DFT results

Se3 Sr2 (space group I41md), at 4 GPa by PBEsol (remark: doubtful: the gap is so narrow that the bands may be crossed or inverted) -> computed band gap 0.0 eV
BaZnOS (space group P3m1) by LC-ωPBE -> computed band gap 8.5 eV; vs lab value: BaZnOS (Cmcm): optical gap = 3.9 eV (give or take 0.3, at an unstated temperature, by diffuse-reflectance spectroscopy)
Ge2 Mo3 Si1 Ti3 (space group P-62m) by LDA -> computed band gap 0.0 eV
Ca1 O6 Sb2 Sn1 (space group R3), [1-100], [0001] shear strain component = +2.25% by rev-vdW-DF2 -> computed band gap 3.1 eV
Ba4 Cd1 Te5 (space group I4/mmm) by rSCAN -> computed band gap 1.1 eV
Ba1 Be1 Ca1 Sb2 (space group Cmc21), -0.8% biaxial strain parallel to (100) by HSE06 -> computed band gap 0.6 eV
Ga1 Zn3 Zr2 (space group Pmm2) by r²SCAN -> computed band gap 0.0 eV
Cl4 O1 W1 (space group I4), biaxially strained by +1% in the (001) plane, cell otherwise fixed by r²SCAN+rVV10 -> computed band gap 2.1 eV
2H-MoTe2 (space group P63/mmc), +4.5% shear strain between [1-100] and [0001] by SCAN -> computed band gap 0.9 eV; vs lab value: MoTe2 (P63/mmc): band gap = 1.04 eV (unstrained, layered flake in photodetector)
NbPt2 (space group Immm), +3% uniaxial strain along [010], other dimensions held by WC -> computed band gap 0.0 eV
In2 N3 Sc1 (space group P-3m1), biaxially strained by -1.5% in the (0001) plane, cell otherwise fixed by HSE06 -> computed band gap 2.4 eV
YTe2 (space group P4/nmm) by optPBE-vdW -> computed band gap 0.0 eV
HfTaGe4 (space group C2/m) by HISS -> computed band gap 0.0 eV
Ag4 Br5 Na1 (space group I4/mmm) by DD-RSH-CAM -> computed band gap 3.4 eV
Ag3 Al5 (space group Pmm2) by LDA -> computed band gap 0.0 eV
Hg1 Mg1 Se2 (space group I-42d) by HSE06 -> computed band gap 1.6 eV
As2 Bi1 Cd2 Sb1 Sn2 (space group C2), +2.4% [100] uniaxial strain by PBE0 -> computed band gap 0.5 eV
Al1 N2 Nb4 Ru1 (space group P-6m2) by r²SCAN -> computed band gap 0.0 eV
Cd2 O6 Sb1 Y1 (space group R3) by MGGAC -> computed band gap 2.8 eV
Al1 B2 Ga1 N4 (space group Amm2), +1.6% biaxial strain parallel to (001) by HSE06 -> computed band gap 4.4 eV
Zr3Rh2AuAl3 (space group P-62m) by vdW-DF-cx -> computed band gap 0.0 eV
Mn1 Pt1 (space group Pm-3m) by LDA (VWN) (remark: not the ground state) -> computed band gap 0.0 eV; vs lab value: Mn1 Pt1 (P4/mmm): band gap = 0 eV (metallic, no gap)
Ru1 V2 (space group P-3m1) by PBEsol+SOC -> computed band gap 0.0 eV
F (space group C2/m) by DD-r²SCANH -> computed band gap 12.0 eV